Simulation summary

| Formula | Space group | Case | Functional | Result | measured |
|---|---|---|---|---|---|
| 2H-ZnSe | - | - | PBE0@PBE | calculated widest band gap in the vicinity of the Fermi level 3.081 eV; calculated ε(lowest unoccupied) − ε(highest occupied) 3.081 eV | band gap = 2.8 eV (wurtzite) |
| ZnCd2STe2 | P3m1 | neutral Cd on the Zn site, 24-atom supercell | LAK | calculated widest band gap in the vicinity of the Fermi level 0.916 eV; calculated ε(lowest unoccupied) − ε(highest occupied) 0.916 eV | - |
| Sc2InAl2N5 | R-3m | Zr substituting for Sc, 12.5% Zr | mBJ | calculated widest band gap in the vicinity of the Fermi level 2.154 eV; calculated ε(lowest unoccupied) − ε(highest occupied) 0.000 eV | - |
| BaZrO3 | I4/mcm | - | LAK | calculated widest band gap in the vicinity of the Fermi level 3.778 eV; calculated ε(lowest unoccupied) − ε(highest occupied) 3.778 eV | BaZrO3 (cubic perovskite, Pm-3m): band gap = 5.3 eV |
| ordered BiSbS1.5Te1.5 | - | two-dimensional structure | WC | calculated widest band gap in the vicinity of the Fermi level 0.951 eV; calculated ε(lowest unoccupied) − ε(highest occupied) 0.951 eV | - |
| ZnCr2O4 | I41/amd | - | DFT-HSE06 | calculated widest band gap in the vicinity of the Fermi level 4.238 eV; calculated ε(lowest unoccupied) − ε(highest occupied) 4.238 eV; largest local magnetic moment (spin contribution) 2.887 μB | - |
| MgGeN2 | P3m1 | neutral N monovacancy (next to 3 Ge and 1 Mg), 36-atom supercell | vdW-DF2 | calculated widest band gap in the vicinity of the Fermi level 0.340 eV; calculated ε(lowest unoccupied) − ε(highest occupied) 0.000 eV | MgGeN2 (Pna21): band gap = 4.28 eV (film, optical transmittance) |
| ordered PbS0.6Se0.4 | C2/m | neutral Se monovacancy, 30-atom supercell | HSE06@PBE | calculated widest band gap in the vicinity of the Fermi level 0.458 eV; calculated ε(lowest unoccupied) − ε(highest occupied) 0.458 eV | - |
| gallium telluride (GaTe) | - | two-dimensional structure | DFT-HSE06 | calculated widest band gap in the vicinity of the Fermi level 2.329 eV; calculated ε(lowest unoccupied) − ε(highest occupied) 2.329 eV | - |
| Cd6Se5Te | P3m1 | - | DFT-HSE06 | calculated widest band gap in the vicinity of the Fermi level 0.921 eV; calculated ε(lowest unoccupied) − ε(highest occupied) 0.921 eV | - |
| demicheleite-(I) (BiSI) | Pnma | Te substituting for I, 1 in 8 | r2SCAN+D4 | calculated widest band gap in the vicinity of the Fermi level 1.066 eV; calculated ε(lowest unoccupied) − ε(highest occupied) 0.575 eV | undoped BiSI (Pnma): band gap = 1.59 eV |
| spinel Sn3N4 | Fd-3m | - | DFT-PBE | calculated widest band gap in the vicinity of the Fermi level 0.524 eV; calculated ε(lowest unoccupied) − ε(highest occupied) 0.524 eV | band gap = 1.55 eV (γ, spinel) |
| cristobalite SiO2 | P4_12_12 | Si-site Bi, 1 in every 8 substituted | PBE0@PBE | calculated widest band gap in the vicinity of the Fermi level 4.241 eV; calculated ε(lowest unoccupied) − ε(highest occupied) 2.372 eV; total magnetic moment per cell 1 μB; largest local magnetic moment (spin contribution) 0.177 μB | undoped SiO2 (phase not stated): band gap = 9.0 eV (indirect) |
| ordered Si0.5Ge0.5 | P1 | neutral Si on the Ge site (site 1 of 5), 30-atom supercell | DFT-PBEsol | calculated widest band gap in the vicinity of the Fermi level 0.424 eV; calculated ε(lowest unoccupied) − ε(highest occupied) 0.424 eV | Si0.5Ge0.5 (alloy, amorphous): optical gap = 1.45 eV (film, hydrogenated a-Si,Ge:H, about 50 at.% Ge, glow discharge, Tauc plot) |
| α-Li3N | - | - | DFT-PBEsol | calculated widest band gap in the vicinity of the Fermi level 1.089 eV; calculated ε(lowest unoccupied) − ε(highest occupied) 1.089 eV | band gap = 2.18 eV (hexagonal alpha-Li3N, single crystal, optical measurement) |
| Li3BS3 | Pnma | Ge substituting for B, 1 in 4 | DFT-HSE06 | calculated widest band gap in the vicinity of the Fermi level 1.579 eV; calculated ε(lowest unoccupied) − ε(highest occupied) 1.536 eV; total magnetic moment per cell 1 μB; largest local magnetic moment (spin contribution) 0.278 μB | - |